Ru2Ni2CuAl5 (P2/m), +2.4% uniaxial strain along [001], other dimensions held
functional: DFT-PBE
density of states N(E) averaged over approximately E_F ± 0.2 eV: 0.351 states/eV per atom

NaO (P-62m), -0.8% biaxial strain in the (11-20) plane
functional: DFT-PBE
volume: 12.7 A^3/atom
lab value: unstrained NaO (P-62m): volume = 12.48 Å³/atom (diffraction)

W (Im-3m)
functional: DFT-r2SCAN
density of states N(E) averaged over approximately E_F ± 0.2 eV: 0.388 states/eV per atom
mean Fermi speed: 8.754 10⁵ m/s
Hill shear modulus: 159.8 GPa
Young's modulus (Voigt–Reuss–Hill average): 413.1 GPa
single-crystal elastic constant C11: 571.8 GPa
single-crystal elastic constant C12: 211.9 GPa
lab value: shear modulus = 150 GPa (soft), Young's modulus = 390 GPa, C11 = 500 GPa (single crystal, 298 K), C12 = 204.6 GPa (single crystal, 298 K, ultrasonic pulse superposition)

Ta2GeTe (Imm2), +3% biaxial strain in the (010) plane
functional: CHGNet 0.3.0 (machine-learned potential)
remark: doubtful: it relaxed to a cell whose proportions differ from the given one's by over 8%
strain energy: 12.02 meV atom⁻¹
direction-averaged in-plane stress σ_ip (positive for tension): 3.022 GPa

L12 ScGa3 (Pm-3m)
functional: r²SCAN+rVV10
density of states N(E) averaged over approximately E_F ± 0.2 eV: 0.394 states/eV per atom
mean Fermi speed: 7.120 10⁵ m/s
Hill shear modulus: 45.76 GPa
Young's modulus (Voigt–Reuss–Hill average): 116.6 GPa
single-crystal elastic constant C11: 155.4 GPa
single-crystal elastic constant C12: 51.45 GPa

MgHfBi2 (R-3m)
functional: PET-OMAD-S (machine-learned potential)
wavenumber of the lowest-lying optical phonon at the Brillouin zone centre (negative if imaginary): 81.80 cm^-1

As8Te9 (R-3m)
functional: DFT (LDA)
remark: doubtful: it includes the strain energy of another functional's geometry
enthalpy of formation: 0.00 eV atom⁻¹

MgZnSe2 (P-4m2)
functional: DFT-PBEsol
theoretical min. direct gap: 1.741 eV

MoNb2CN2 (P-6m2)
functional: MACE-MPA-0 (machine-learned potential)
incompressibility: 325 GPa

YZrTe2 (R-3m), at 6 GPa
functional: TPSS
theoretical band-gap energy: 0.00 eV

Mg2GeSiO6 (R3), +1% biaxial strain in the (0001) plane
functional: DFT-PBEsol
volume: 9.5 A^3/atom

MgPbS2 (P4/mmm)
functional: DFT-r2SCAN
volume: 22.8 A^3/atom

AgSbF2Br2 (P4mm), +1% biaxial strain in the (001) plane, other dimensions held
functional: DFT (LDA)
remark: doubtful: it relaxed to a cell whose proportions differ from the given one's by over 8%
density of states N(E) averaged over approximately E_F ± 0.2 eV: 0.095 states/eV per atom
strain energy: 1.512 meV atom⁻¹
direction-averaged in-plane stress σ_ip (positive for tension): 1.247 GPa

PbTiO3 (Pm-3m), on the lattice of PbZrO3
functional: DFT-PBEsol
remark: doubtful
m_e*: 0.75 m_e

NaCl-type SrO
functional: GW (G0W0@PBE)
theoretical band-gap energy: 4.95 eV
lab value: band gap = 6.0 eV (NaCl type, approximate)

Cd2SSe (R-3m)
functional: DFT (LDA)
incompressibility: 81 GPa

Fe2RuNi (R-3m)
functional: PW91
magnetic moment: 1.19 μB per atom

Th2CeO6 (Immm), +1.6% uniaxial strain along [001]
functional: DFT-PBEsol
strain energy: 2.321 meV atom⁻¹
uniaxial stress (tension positive): 3.284 GPa

PdSe (F-43m)
functional: DFT-PBE
density of states N(E) averaged over approximately E_F ± 0.2 eV: 0.886 states/eV per atom
mean Fermi speed: 6.329 10⁵ m/s

GaBi (P4/nmm)
functional: PBE+D3(BJ)
volume: 25.9 A^3/atom

Fe2PtNi (Pmmm), +0.8% biaxial strain in the (010) plane
functional: LAK
density of states N(E) averaged over approximately E_F ± 0.2 eV: 0.565 states/eV per atom
mean Fermi speed: 4.687 10⁵ m/s
spin polarization near the Fermi level: -57.86 %
highest spin moment of any atom: 3.124 μB

Ba3Rh2CrO9 (P63/mmc)
functional: PBE+U
volume: 13.6 A^3/atom

WMoN2 (P6_3/mmc), +1.5% biaxial strain in the (0001) plane
functional: PET-MAD-S 1.6 (machine-learned potential)
volume: 10.3 A^3/atom

PbSi5C6 (P31m)
functional: GFN1-xTB (tight binding)
Debye temperature from elastic constants: 709.8 K

NaTl-type LiCd (Fd-3m)
functional: DFT-r2SCAN
wavenumber of the lowest-lying optical phonon at the Brillouin zone centre (negative if imaginary): 114.6 cm^-1

Ga5Sc3N8 (P3m1), on the lattice of Ga5Al3N8
functional: DFT-PBE
remark: without LO-TO splitting
highest phonon wavenumber at q = 0 (without LO–TO splitting): 791 cm^-1

Sr2AsH (P4/mmm)
functional: DFT-PBEsol
volume: 25.5 A^3/atom

Sc2Al3BN6 (Cm)
functional: PET-MAD-S 1.6 (machine-learned potential)
volume: 10.8 A^3/atom

TaNbAsP (Imm2)
functional: DFT-PBE
remark: doubtful: the k-mesh, or the interpolation on it, may be too coarse
density of states N(E) averaged over approximately E_F ± 0.2 eV: 0.149 states/eV per atom

cubic perovskite CaTiO3
functional: DFT-PBE
volume: 11.7 A^3/atom
lab value: CaTiO3 (Pnma): volume = 11.17 Å³/atom (298 K, diffraction)

VNi3Te8, 2D sheet, +1.5% biaxial strain in its plane
functional: DFT-PBEsol
magnetic moment: 0.11 μB per atom

PdAgSn8 (C222)
functional: DFT-PBE
mass density: 7.549 g/cc
mean distance to the closest neighbouring atom: 2.839 angstrom
a: 6.617 angstrom
unit cell dimension b: 11.85 angstrom
cell parameter along the c axis: 6.529 angstrom
mean bond length between the Ag site and its 8 nearest neighbours: 2.931 angstrom